Within RPBE, tetragonal KLa2TaO6 (P4mm) is found to have a calculated smallest direct gap of 2.408 eV.
low clinoenstatite magnesium metasilicate (+1.6% equibiaxial strain in (010), other strain components zero) was studied in DFT-PBEsol (remark: doubtful), where its hole mass (harmonic mean over directions) equals 6.537 m_e.
rhombohedral ZrMoN2 (R-3m) was studied in DFT-PBEsol, where its density of states within about 0.2 eV of the Fermi level equals 0.543 states/eV per atom and its mean Fermi velocity equals 4.818 10⁵ m/s.
rutile magnesium fluoride (P42/mnm) (initial structure: rutile) was studied in DFT-PBE, where its lattice constant a equals 4.696 Å, its lattice constant c equals 3.091 Å, its density equals 3.035 g/cm³, its mean distance to the nearest neighbour equals 2.016 Å and its shortest distance from Mg to another atom equals 2.016 Å. Experimentally, it has a = 4.621 Å (tetragonal) and a density of 3.177 g/cm³ (tetragonal, single crystal, 298 K).
Within DFT-PBEsol, NiAs-type PtSn (P63/mmc) is found to have a density of states within about 0.2 eV of the Fermi level of 0.393 states/eV per atom and a mean Fermi velocity of 9.212 10⁵ m/s.
Within PET-OMat-S (machine-learned potential), monoclinic Ta3Zr2NbN3 (Cm) (biaxially strained by +0.5% in the (001) plane) is found to have a volume of 14 Å³/atom.
2H-WSSe (sheared by +1.5% between the [1-100] and [11-20] axes) was studied in GW (G0W0@PBE), where its calculated band gap equals 1.2 eV. As measured, WSSe (P3m1) has an optical gap of 1.9 eV (film, 1 layer, 0 K, photoluminescence).
Within DFT (LDA), cubic Ti3NbC4 (P-43m) (under uniaxial strain of +1% in the [110] direction) is found to have a density of 4.608 g/cm³, a mean distance to the nearest neighbour of 2.023 Å, a shortest distance from Ti to its first shell of neighbours of 2.021 Å, a longest distance from Ti to its first shell of neighbours of 2.025 Å and a mean transverse strain of -0.385 %.
rhombohedral Y2Sc2InN5 (R3m) (biaxially strained by +1% in the (0001) plane) was studied in DFT-PBEsol, where its mean electron effective mass equals 0.34 m_e.
ZrTiO4 (I-4m2) (+1% uniaxial strain along [110]) was studied in GW (G0W0@PBEsol), where its calculated smallest direct gap equals 4.176 eV. Experiment gives unstrained ZrTiO4 (alloy, Pbcn) a band gap of 3.65 eV (diffuse reflectance at room temperature).
hexagonal barium disilicide (P6/mmm) (0.5 GPa) was studied in DFT-PBE, where its density of states within about 0.2 eV of the Fermi level equals 0.621 states/eV per atom.
A sheet of ZrSnS4 (+1% biaxial strain in its plane) was studied in DFT-PBEsol (remark: doubtful: the gap is so narrow that the bands may be inverted), where its hole mass (harmonic mean over directions) equals 0.332 m_e.
Within DFT (LDA), monoclinic HfTaO4 (P21/c) is found to have a formation energy of -3.5 eV/atom.
Within DFT-PBEsol, Ti2CSi (R-3m) (+0.75% biaxial strain in the (10-10) plane) is found to have a volume of 13 Å³/atom.
Within DFT-PBEsol, trigonal ZrTa2C2Si (P-3m1) is found to have a volume of 13 Å³/atom.
PdAg2Cu3Sn2 (Pm) (-0.8% uniaxial strain along [100]) was studied in DFT (LDA), where its density of states within about 0.2 eV of the Fermi level equals 0.297 states/eV per atom and its uniaxial stress, positive in tension equals -0.719 GPa.
CdI2-type magnesium iodide (P-3m1) (biaxially strained by +0.8% in the (0001) plane) was studied in r²SCAN+D3(BJ), where its lowest optical phonon at the zone centre (negative if imaginary) equals 66.16 cm⁻¹.
Within SevenNet-0 (machine-learned potential), trigonal Zn4GeSiO8 (P3m1) is found to have a volume of 11 Å³/atom.
cubic perovskite PbSnO3 (Pm-3m) was studied in CHGNet 0.3.0 (machine-learned potential), where its bulk modulus equals 136 GPa.
Within DFT-HSE06, a sheet of WS2 (+1.5% biaxial strain in its plane) is found to have a calculated band gap of 2.2 eV.
hexagonal La5Sn3 (P63/mcm) was studied in DFT-PBE, where its density of states within about 0.4 eV of the Fermi level equals 1.090 states/eV per atom.
Within DFT-PBE, B2 cobalt aluminide (Pm-3m) (under uniaxial strain of +3% in the [111] direction) is found to have a calculated band gap of 0.0 eV. In the lab, unstrained CoAl (Pm-3m) shows a band gap of 0 eV (metallic, no gap).
Within DFT-r2SCAN, Al (Fm-3m) is found to have a bulk modulus of 95 GPa. When it is measured, the bulk modulus is 70 GPa (typical value).
tetragonal CuSn7O8 (I4mm) was studied in PBE+D3(BJ), where its volume equals 17 Å³/atom.